DFT results

hybrid DFT (HSE06) predicts that CrBiSe2 (R-3m) has a calculated band gap E_g of 0.00 eV.

PBE0 gives europium hydride chloride (P4/nmm) (uniaxial [110] strain of -1%) a calculated band gap E_g of 2.66 eV.

hybrid DFT (HSE06) predicts that Sn3P4 (P-43m) (+1.6% biaxial strain in the (111) plane) has a calculated band gap E_g of 1.42 eV.

GW (G0W0@r2SCAN) gives arsenic(V) chloride (C2/m) (at 2 GPa) a calculated band gap E_g of 3.04 eV.

hybrid DFT (HSE06) gives Zn2PN3 (Cmc21) (uniaxial [100] strain of -2.4%) a calculated band gap E_g of 4.17 eV. In experiments on unstrained Zn2PN3 (Cmc21), the band gap is 3.8 eV (powder, 295 K, diffuse reflectance).

evGW@r2SCAN gives NiMoF6 (R-3) (+1.2% uniaxial strain along [0001]) a calculated band gap E_g of 4.41 eV.

DFT (r2SCAN) gives AlMnV2 (P42/mmc) a calculated band gap E_g of 0.00 eV.

hybrid DFT (HSE06) predicts that Nb9AsO25 (P4/n) (-3% uniaxial strain along [110]) has a calculated band gap E_g of 3.76 eV.

hybrid DFT (HSE06) predicts that GaMg2 (P-62c) has a calculated band gap E_g of 0.00 eV.

hybrid DFT (HSE06) predicts that Y6Cu6InGe2 (C2/m) has a calculated band gap E_g of 0.00 eV.

WC predicts that Pt3CoGeSi3 (Pm) has a calculated band gap E_g of 0.00 eV.

r2SCAN+SOC gives GdGa2Sb (P4/mmm) a calculated band gap E_g of 0.00 eV.

DFT (r2SCAN) predicts that CuAg9 (P4/m) (ε_biax = +3% in the (100) plane, all other strains zero) has a calculated band gap E_g of 0.00 eV.

vdW-DF-cx gives GeSeS (P-4m2) a calculated band gap E_g of 0.00 eV.

hybrid DFT (HSE06) predicts that SnBa (P63/mmc) has a calculated band gap E_g of 0.00 eV.

HSEsol gives Hg3CaSTe3 (Amm2) a calculated band gap E_g of 0.00 eV.

HSE06+D3(BJ) predicts that elemental selenium (C2/c) has a calculated band gap E_g of 1.27 eV. Experimentally, Se (P3121) has a band gap of 1.74 eV.

MN12-SX predicts that BiKSeTe (R3m) has a calculated band gap E_g of 1.90 eV.

hybrid DFT (HSE06) predicts that Zn2Mn2HgSTe4 (P1) has a calculated band gap E_g of 1.40 eV.

evGW@r2SCAN predicts that osmium(IV) chloride (Cmmm) has a calculated band gap E_g of 2.98 eV.

DFT-PBEsol predicts that In3AgSb3 (I4mm) (at 1.5 GPa) has a calculated band gap E_g of 0.00 eV.

DFT (LDA) predicts that Sc2IrNi2Pt (C2/m) has a calculated band gap E_g of 0.00 eV.

HSE12 gives Si3Ge5O16 (P1) (at 3 GPa) a calculated band gap E_g of 6.64 eV.

SCAN+rVV10 gives CdCa2H6 (I4/mmm) a calculated band gap E_g of 0.28 eV.

HSE12s predicts that ferrous selenide (P63/mmc) (remark: not the ground state) has a calculated band gap E_g of 0.00 eV.

DFT (LDA) predicts that Bi4SSeTe4 (R3m) (uniaxial [11-20] strain of -1%) has a calculated band gap E_g of 0.20 eV.

r2SCAN+rVV10 predicts that tungsten(VI) chloride (R-3) (at 3 GPa) has a calculated band gap E_g of 1.54 eV.

vdW-DF-C09 predicts that C10HgMn2O10 (P-1) (+3% biaxial strain in the (010) plane) has a calculated band gap E_g of 3.05 eV.

hybrid DFT (HSE06) predicts that HgCo2RhSc4 (R-3m) (+1.2% isotropic strain within the (0001) plane) has a calculated band gap E_g of 0.00 eV.

DFT-PBEsol predicts that Ru2MoZr3Si3 (Amm2) (uniaxial [001] strain of -1%) has a calculated band gap E_g of 0.00 eV.

DFT-PBEsol predicts that SrAuAs (P-6m2) (-2.4% biaxial strain in the (0001) plane) has a calculated band gap E_g of 0.00 eV.

DFT-PBEsol gives Y4GeBiSe2 (Imma) (-1% isotropic strain within the (001) plane) a calculated band gap E_g of 0.00 eV.